Computed values

HSE run on LaYSc2Au4Ga4 (C2/m) finished: DOS within ~0.4 eV of EF = 0.343 states/eV per atom
HSE run on AgCu7 (Fm-3m) finished: DOS within ~0.2 eV of EF = 0.245 states/eV per atom
HSE run on BaCa (P63/mmc) (remark: doubtful: it includes the strain energy of another functional's geometry) finished: formation energy = 0.1 eV per atom
HSE12s run on ZrTiNbN3 (I4mm) finished: calculated Eg = 0.0 eV
r²SCAN run on WIn2SbO8 (Cmmm) finished: cell volume per atom = 12 Å³/atom
r²SCAN run on RhAl3S6 (R-3) finished: static εr = 16
vdW-DF3-opt1 run on Pd5CdSe (P4/mmm) finished: DOS within ~0.2 eV of EF = 0.298 states/eV per atom
GGA-PBEsol run on CaMgS2 (Cmcm) finished: formation energy = -1.7 eV per atom
PET-OMat-S (machine-learned potential) run on AgNiCu2 (Pmm2) finished: bulk modulus = 137 GPa
r²SCAN run on ilmenite-type ZnSiO3 (R-3), at 2.5 GPa finished: volume change = -1.145 %
r²SCAN run on MgCdZnO3 (P-3m1), -3% [0001] uniaxial strain finished: ΔE vs. the undeformed cell = 7.251 meV/atom, σ_uniaxial (tensile > 0) = -7.108 GPa
r²SCAN run on Hf3PbO8 (P-43m) finished: cell volume per atom = 11 Å³/atom
r²SCAN run on Cd2SeTe (R3m), -2% [0001] uniaxial strain finished: cell volume per atom = 32 Å³/atom
RS-DDH run on PNO (I212121), +0.8% uniaxial strain along [100] finished: calculated Eg = 8.2 eV
HSE run on Ba2Sc2O5 (P4/mmm), 6 GPa finished: volume change = -4.649 %
GGA-PBEsol run on cubic CsPbF3 (Pm-3m) finished: cell volume per atom = 22 Å³/atom [measured: volume 22.12 Å³/atom (diffraction)]